Calculated properties

Task: estimate the DFT (LDA) result for Ga2Se5 (C2/m).
Answer: hole effective mass mh* harmonically averaged over directions 0.681 m₀

Q: What does HSE12s give for the neutral Mo vacancy (Vac_Mo) in VMoC (No. 156) (27-atom supercell)?
A: The N(E) within ~0.4 eV of EF is 0.387 states/eV per atom.

Task: estimate the DFT-r2SCAN result for S-site Se (Se_S) (5-fold site) in SnGe3S2Te2 (No. 6) (1 out of 8).
Answer: unit-cell parameter a 6.207 Å, unit cell dimension b 4.041 Å, unit-cell edge length c 8.848 Å, average distance from the dopant site to its 5 nearest neighbors 2.856 Å and atomic volume change ΔΩ/Ω0 0.664 %

Task: estimate the PBEsol+DMFT result for Sc3NiGa3Ge2 (P31m).
Answer: maximum long-time d-shell magnetic moment in the paramagnetic phase 0.081 μB and maximum short-time (τ = 0) d-shell moment 1.001 μB

Q: What does vdW-DF2 give for the (001) surface of Sr4RhPt (No. 15) (slab thickness = 11.1 Å)?
A: The vacuum work function is 3.01 eV.

Task: estimate the SCAN0 result for Hg substituting for Zn in Cu2ZnSnS4 (I-42m) (1 in 4).
Answer: calculated maximum gap around the Fermi energy 1.887 eV and calculated gap between the highest occupied and lowest unoccupied levels 1.887 eV

Q: What does DFT-HSE06 give for the (010) surface of In2AlSb3 (No. 8) (slab thickness = 8.6 Å)?
A: The N(E) within ~0.2 eV of EF is 0.349 states/eV per atom.

Q: What does HSE03 give for Sc5Si2Sb (Fmmm)?
A: The N(E) within ~0.4 eV of EF is 0.927 states/eV per atom.

Task: estimate the TASK result for the (11-20) surface of Ga3AlPAs3 (P3m1) (9.9 Å film).
Answer: E_vac − E_CBM 3.38 eV

Task: estimate the DFT-PBEsol result for TaNb4Mn5 (No. 123).
Answer: N(E) within ~0.2 eV of EF 0.320 states/eV per atom

Task: estimate the DFT-r2SCAN result for the neutral Si vacancy (V_Si) (next to 1 Mo, 5 Si and 4 W) in W4MoSi10 (No. 71) (30-atom supercell).
Answer: average outward relaxation of the first-neighbor shell around the defect -0.025 Å and largest host-atom relaxation distance 0.117 Å

Q: What does BEEF-vdW give for the (100) surface of Sr2CuO2ClI (I4mm) (9.9 Å film)?
A: The vacuum work function is 4.68 eV.

Q: What does DFT-PBEsol give for the neutral As vacancy (V_As) (site 8 of 8) in Ga7AlAs8 (No. 8) (48-atom supercell)?
A: The calculated gap between the highest occupied and lowest unoccupied levels is 0.000 eV.

Task: estimate the DD-RSH-CAM result for Cd-site In (In_Cd) in BaCdOSe (No. 186) (1 out of 8) (remark: doubtful).
Answer: cell spin magnetic moment 0.000 μB and maximum spin magnetic moment on a single atom 0.000 μB

Q: What does mTASK give for the (010) surface of Cd3Se2Te (No. 43) (slab thickness = 13.2 Å)?
A: The calculated lowest direct bandgap is 2.519 eV.

Task: estimate the r2SCAN+SOC result for the neutral Ge vacancy (V_Ge) (next to 5 Ge, 3 Nb and 2 Ta) in TaNbGe4 (No. 12) (48-atom supercell).
Answer: N(E) within ~0.4 eV of EF 0.363 states/eV per atom

Task: estimate the DFT (LDA) result for Bi-site Ge (Ge_Bi) (site 2 of 2) in CuBi4Te7 (No. 164) (1 out of 12).
Answer: energy of substitution 0.46 eV

Task: estimate the SevenNet-0 (machine-learned potential) result for RuFeP2 (No. 26) (remark: doubtful: it relaxed to a cell whose proportions differ from the given one's by over 8%).
Answer: atomic volume 12.5 Å^3/atom

Task: estimate the DFT-PBEsol result for the (001) surface of chromium disilicide (No. 70) (slab thickness = 10.5 Å).
Answer: maximum spin magnetic moment on a single atom 1.411 μB

Task: estimate the DFT-PBEsol result for HfZrSnSe6 (No. 146) (remark: doubtful: the gap is so narrow that the bands may be crossed or inverted).
Answer: calculated Eg 0.09 eV

Task: estimate the DFT-PBEsol result for Ca2RuH6 (No. 225).
Answer: calculated maximum gap around the Fermi energy 2.378 eV and calculated gap between the highest occupied and lowest unoccupied levels 2.378 eV

Task: estimate the DFT-PBEsol result for AlGa5Si6P6 (No. 8).
Answer: orientationally averaged electronic relative permittivity εr,∞ 11.51 and polarization-averaged long-wavelength refractive index 3.393

Measurements on bulk RuB2 (orthorhombic layered, puckered boron honeycomb, Pmmn) find a band gap of 0 eV (metallic, no gap).
Task: estimate the DFT (LDA) result for the (11-20) surface of ReB2-type ruthenium diboride (slab thickness = 8.7 Å).
Answer: calculated Eg 0.00 eV

Q: What does PBEsol+DMFT give for neutral interstitial Cu (Cu_i) in SrNi2TeO6 (No. 146) (40-atom supercell)?
A: The maximum long-time d-shell magnetic moment in the paramagnetic phase is 1.883 μB and the maximum short-time (τ = 0) d-shell moment is 1.920 μB.